First-principles data

cubic titanium (Ti) (Fm-3m, no. 225) | RPBE | volume per atom 18.0 A^3/atom; vs experiment: Ti (P63/mmc): volume 17.64 Å³/atom (diffraction)
HfZrO4 (P-4m2), +3% uniaxial strain along [001] | DFT-PBEsol | volume per atom 11.2 A^3/atom
hexagonal Ag2CuSn (P-6m2, no. 187) | DFT-r2SCAN | volume per atom 18.1 A^3/atom
orthorhombic zinc silicon nitride (Pna21, no. 33), -2% uniaxial strain along [001] | DFT (LDA) | volume per atom 9.9 A^3/atom
tetragonal cupric oxide (CuO) (P42/mmc, no. 131), +1.2% biaxial strain in the (001) plane | SevenNet-l3i5 (machine-learned potential) | volume per atom 11.3 A^3/atom; vs experiment: unstrained CuO (C2/c): volume 10.13 Å³/atom (diffraction)
monoclinic TiHf2NbO8 (P2, no. 3), -0.75% uniaxial strain along [010] | DFT-PBEsol | volume per atom 13.0 A^3/atom
trigonal HfZr2N3 (P-3m1, no. 164), +1.5% uniaxial strain along [0001] | DFT-PBE | volume per atom 12.1 A^3/atom
triclinic ordered Hf0.75Zr0.25O2 (P1, no. 1), P1 order with 41% unlike pairs | DFT-PBEsol | volume per atom 11.4 A^3/atom
Zn5S3Se2 (Cm) | MACE-MPA-0 (machine-learned potential) | volume per atom 21.6 A^3/atom
monoclinic Ta2W3VC6 (Cm, no. 8) | DFT-PBEsol | volume per atom 10.4 A^3/atom
rhombohedral TiAlO3 (R3c, no. 161) | MACE-MPA-0 (machine-learned potential) | volume per atom 9.6 A^3/atom
cubic LiHgP (F-43m, no. 216), +1% biaxial strain in the (111) plane | DFT-PBE | volume per atom 19.8 A^3/atom
NbOS (Cmmm), at 3 GPa | DFT (LDA) | volume per atom 14.7 A^3/atom
orthorhombic MnPdPtNi (Pmmm, no. 47), at 16 GPa | DFT-PBE | volume per atom 12.9 A^3/atom
C16 Zr2Ni | DFT-PBEsol | volume per atom 17.7 A^3/atom; vs experiment: volume 18.32 Å³/atom (diffraction)
tetragonal Pd3Ag2Cu7 (P-4m2, no. 115) | DFT-PBEsol | volume per atom 13.1 A^3/atom
trigonal Al5InAs6 (P31m, no. 157) | DFT-r2SCAN | volume per atom 23.7 A^3/atom
δ-AuSn (P63/mmc) | DFT-r2SCAN | volume per atom 22.9 A^3/atom; vs experiment: volume 22.35 Å³/atom (diffraction)
cubic ordered Ba0.5Ca0.5TiO3 (Fm-3m, no. 225), +2% biaxial strain in the (110) plane | rigid-ion Morse (force field) | volume per atom 12.5 A^3/atom
L12 PaIr3, -2.4% biaxial strain in the (001) plane | PET-MAD-S 1.6 (machine-learned potential) | volume per atom 16.5 A^3/atom; vs experiment: unstrained PaIr3 (Pm-3m): volume 16.57 Å³/atom (diffraction)
rhombohedral ordered MnHf0.5Ti0.5O3 (R3, no. 146) | DFT-PBEsol | volume per atom 11.1 A^3/atom
tetragonal ZrWO5 (I4mm, no. 107) | DFT-PBEsol | volume per atom 19.5 A^3/atom
La2ScRuO6 (P4/mmm) | DFT-PBEsol | volume per atom 12.5 A^3/atom
orthorhombic nickel germanide (Pnma, no. 62) | PET-OMAD-S (machine-learned potential) | volume per atom 13.1 A^3/atom; vs experiment: volume 13.40 Å³/atom (diffraction)
Sr2NiWO6 (P4/mbm) | CHGNet 0.3.0 (machine-learned potential) | volume per atom 12.8 A^3/atom; vs experiment: Sr2NiWO6 (I4/m): volume 12.22 Å³/atom (diffraction)
rhombohedral NaLiTaVO6 (R3, no. 146) | PET-OMAD-S+D3(BJ) (machine-learned potential) | volume per atom 10.3 A^3/atom
Heusler LiPd2Ge | DFT-r2SCAN | volume per atom 13.7 A^3/atom
monoclinic MnFeCo2Ni4 (C2/m, no. 12), -1.2% uniaxial strain along [001] | DFT-PBEsol | volume per atom 10.6 A^3/atom
Ca2ZrHfO6 (P4mm) | MACE-MPA-0 (machine-learned potential) | volume per atom 14.5 A^3/atom
rhombohedral ordered Hg0.5Zn0.5S (R3m, no. 160) | DFT-PBE | volume per atom 23.4 A^3/atom
tetragonal MgLaLuO4 (I4mm, no. 107) | DFT-PBE | volume per atom 12.9 A^3/atom
rock-salt aluminum arsenide (Fm-3m, no. 225) | PET-OMAD-S (machine-learned potential) | volume per atom 18.0 A^3/atom; vs experiment: AlAs (F-43m): volume 22.67 Å³/atom (diffraction)